Computed values

formula	symmetry	system	theory	remark	calculated band gap [eV]	lab value
tetragonal W4Mo3	I4/mmm	+1% [110] uniaxial strain	DFT-PBEsol	-	0.0	-
V2MoSe6	P1	Cm order	PBEsol+DMFT	-	0.0	-
triclinic C9H7Sb3	P-1	-	DFT-r2SCAN	-	0.0	-
CSe2	Cmce	at 4 GPa	rVV10	-	0.9	-
Si7C	Pm	-	GFN1-xTB (tight binding)	-	0.0	-
triclinic C9H7P3	P-1	-	rVV10	-	1.0	-
2H-gallium phosphide	-	sheared by +4.5% between the [1-100] and [0001] axes	DFT (LDA)	-	1.2	GaP (P63mc): band gap 2.19 eV (nanostructure, film, 10 K, photoluminescence excitation)
orthorhombic WAlO4	Immm	P = 15 GPa	DFT-r2SCAN	-	0.0	-
trigonal SrMgIn2Ga2	P-3m1	-	DFT-HSE06	-	0.0	-
tetragonal TiVSi	P4/nmm	-	HISS	-	0.0	-
rhombohedral CaBi2GeO6	R3	-	QSGW	-	5.0	-
MgCdZnSe3	P63mc	at 1.5 GPa	DFT-HSE06	-	2.2	-
cubic WIrNi4	F-43m	under biaxial strain of -1.5% in the (001) plane	DFT-HSE06	-	0.0	-
TiMoS2Te2	P3m1	on the lattice of ZrMoS2Te2	HSE06+D3(BJ)	doubtful	0.3	-
tetragonal Tl2NbO3F	I4mm	-1.5% [100] uniaxial strain	M06-2X	-	5.9	-
rhombohedral B4P3As	R3m	-	DFT-HSE06	-	1.8	-
tetragonal V4AlSn	I422	-	DFT-PBEsol	-	0.0	-
triclinic K2H4CoSe2O10	P-1	-	PBEsol+DMFT	-	2.7	-
orthorhombic Y2PbSi	Amm2	in the Y2SiGe lattice	LDA (VWN)	-	0.0	-
triclinic C7H11NO5	P-1	+2% [010] uniaxial strain	rVV10	-	2.7	-
hexagonal dimanganese nitride	P63/mmc	-	HISS	-	0.0	-
orthorhombic cadmium orthogermanate	Pbam	in the Cd2SnO4 lattice	DFT-r2SCAN	-	0.7	unstrained Cd2GeO4 (amorphous): optical gap 3.4 eV
orthorhombic In3BP4	Imm2	under biaxial strain of +2.4% in the (001) plane	DFT-PBEsol	-	0.0	-
tetragonal VRe7	P4/mmm	in the VW7 lattice	HSE12	-	0.0	-